DFT results

Formula  Symmetry  Case  Method  Remark  Result  measured
LiH  Fm-3m  -  r²SCAN+rVV10  -  incompressibility 37 GPa  bulk modulus = 32.4 GPa
Be2NOF5  P2_12_12_1, no. 19  (010) surface plane  r²SCAN+rVV10  perhaps lowered by a distortion  specific surface energy 0.32 J/m^2  -
Rb3AgAu3  Imm2, no. 44  -  r²SCAN, for the best-conducting or the mean polarisation  -  lowest plasmon resonance energy (max-conductivity or avg. polarization) 6.20 eV  -
Mg2CdAs2  I4_1/acd, no. 142  -  r2SCAN  -  density 4.24 g/cc; energy relative to competing phases 15 meV atom⁻¹; cohesive energy 2.62 eV/atom  -
VO2F  Pmna  -  r2SCAN  -  density 3.00 g/cc; cohesive energy 5.39 eV/atom  -
TiGeO3  R3m, no. 160  -  r²SCAN+rVV10  -  total magnetic moment per atom 0.00 μB/atom  -
La3YCr4O16  P-4, no. 81  -  r²SCAN+U  the magnetic order is undecided  total magnetic moment per atom 0.17 μB/atom  -
MgZn2O3  Immm, no. 71  (150) surface plane  r2SCAN  -  specific surface energy 1.13 J/m^2  -